Calculated properties

Within HISS, Co2Ni2Cu3 (space group Imm2) (at 4 GPa) is found to have a density of states within about 0.2 eV of the Fermi level of 0.285 states/eV per atom, a spin polarisation near the Fermi level of -27.19 % and a largest spin moment on one atom of 2.265 μB.
tetragonal perovskite SrSnO3 was studied in DFT (PBEsol), where its energy of formation equals -2.32 eV/atom.
Sb2CrO2S3 (space group No. 139) (FM spin arrangement) was studied in HISS, where its net moment equals 0.27 μB/atom.
Within DFT (PBEsol), Hf2TiSiO8 (space group No. 35) (-3% (001) biaxial strain) is found to have a lattice constant a of 6.285 Å, a lattice constant b of 6.334 Å, a lattice constant c of 6.167 Å, a density of 7.588 g/cm³, a mean distance to the nearest neighbour of 1.868 Å and a shortest distance from O to its first shell of neighbours of 1.791 Å.
Within hybrid DFT (HSE06), Pd6Au5In (space group No. 10) is found to have a density of states within about 0.4 eV of the Fermi level of 0.222 states/eV per atom.
Hg2SiSe4 (space group I-42m) was studied in DFT (PBEsol) (remark: doubtful), where its static permittivity equals 17.1.
Zr2FeIn3 (space group No. 194) (keeping the Zr2FeAl3 lattice) was studied in optB86b-vdW, where its density of states within about 0.4 eV of the Fermi level equals 0.807 states/eV per atom and its spin polarisation near the Fermi level equals 7.11 %.
Within DFT (r2SCAN), Mg2Y3 (space group No. 123) (at p = 6 GPa) is found to have a reflectance at 589 nm of 52.06 %, an extinction coefficient at 589 nm of 3.004 and an extinction coefficient at 193 nm of 1.605.
Ca2ScAg4Ge3 (space group No. 115) was studied in AM05 (remark: doubtful: it includes the strain energy of another functional's geometry), where its energy of formation equals -0.35 eV/atom.
Within DFT (LDA), Ga3AlSe2S2 (space group No. 156) is found to have a hole mass (harmonic mean over directions) of 0.452 m_e.
USb2 (space group No. 129) was studied in DFT (r2SCAN), where its density of states within about 0.4 eV of the Fermi level equals 0.891 states/eV per atom and its largest spin moment on one atom equals 2.129 μB. As measured, it has an ordered moment of 1.9 μB (ZrSiS type, for U).
InGa3AsSb3 (space group No. 156) (keeping the InGa3PSb3 lattice) was studied in r²SCAN-L, where its reflectance at 589 nm equals 41.08 %, its refractive index at 589 nm equals 4.424, its extinction coefficient at 589 nm equals 0.782, its refractive index at 193 nm equals 0.828 and its extinction coefficient at 193 nm equals 2.324.
Within r²SCAN+D3(BJ), C5H8S3 (space group No. 15) is found to have a volume of 11.7 Å³/atom.
Rb2GeClBr5 (space group No. 107) (+0.8% (001) biaxial strain) was studied in PBEsol+D3, where its mean electron mass equals 0.44 m_e.
NbWTi2Te8 (space group No. 25) was studied in MS0 (remark: doubtful: it includes the strain energy of another functional's geometry), where its energy of formation equals -0.44 eV/atom.
Within hybrid DFT (HSE06), Ba5Hf4O13 (space group No. 139) (uniaxial strain ε = +1% along [001]) is found to have a calculated smallest direct gap of 5.354 eV.
BaLaTi2O6 (space group No. 123) (at p = 5 GPa) was studied in DFT (r2SCAN), where its volume equals 12.2 Å³/atom.
Within TASK, MnFe2PdNi2 (space group No. 47) (remark: not the ground state) is found to have a density of states within about 0.2 eV of the Fermi level of 0.570 states/eV per atom, a spin polarisation near the Fermi level of -54.59 % and a largest spin moment on one atom of 3.719 μB.
CaMgZn2Se4 (space group No. 1) was studied in DFT (PBEsol), where its energy of formation equals -1.00 eV/atom.
Within DFT (PBEsol), La2Ni3ZnSb4 (space group P-4m2) (-0.5% uniaxial strain along [110]) is found to have a volume of 20.3 Å³/atom.
Within PBEsol+DMFT, TiV3Mo8 (space group No. 115) is found to have a largest lasting moment of a d shell in the paramagnet of 0.914 μB, a largest instantaneous moment of a d shell of 2.145 μB and a mass enhancement of the quasiparticles of 1.420.
AgC4N3 (space group Ima2) (at 6 GPa) was studied in DSH, where its calculated smallest direct gap equals 5.261 eV.
C10H10Au2Cl2N2S2 (space group P-1) was studied in HSE06+D3 (remark: doubtful), where its mean electron mass equals 4.01 m_e.
Within DFT (r2SCAN), NaO2Cl (space group C2/c) is found to have a volume of 14.5 Å³/atom.
ordered Si0.375Ge0.625 (space group No. 160) (-1.5% (0001) biaxial strain) was studied in DFT (LDA), where its calculated smallest direct gap equals 0.594 eV.
Within DFT (PBEsol), WZ GaAs (-1.5% (11-20) biaxial strain) is found to have a volume of 22.2 Å³/atom. As measured, unstrained GaAs (F-43m) has a volume of 22.59 Å³/atom (diffraction).
CsRb3Pd2H8 (space group No. 81) (at p = 4 GPa) was studied in hybrid DFT (HSE06), where its calculated band gap equals 4.26 eV.
Within DFT (r2SCAN), BiSbSe3 (space group P-1) is found to have a density of 6.064 g/cm³, a mean distance to the nearest neighbour of 2.759 Å, a lattice constant a of 8.195 Å, a lattice constant b of 8.210 Å and a lattice constant c of 11.32 Å.
Within DSH, CsGdTe2 (space group P63/mmc) is found to have a largest spin moment on one atom of 6.975 μB.
Sc2CrNi9 (space group No. 123) (uniaxial strain ε = +0.5% along [001]) was studied in PBEsol+SOC, where its density of states within about 0.4 eV of the Fermi level equals 0.858 states/eV per atom, its largest spin moment on one atom equals 1.158 μB and its largest orbital moment on one atom, in size equals 0.012 μB.
LuBiO2 (space group No. 166) (uniaxial strain ε = -1.5% along [0001]) was studied in DFT (r2SCAN), where its mean transverse strain equals 0.370 %.
NbIrCo2 (space group No. 38) was studied in DFT (r2SCAN), where its density of states within about 0.2 eV of the Fermi level equals 0.749 states/eV per atom.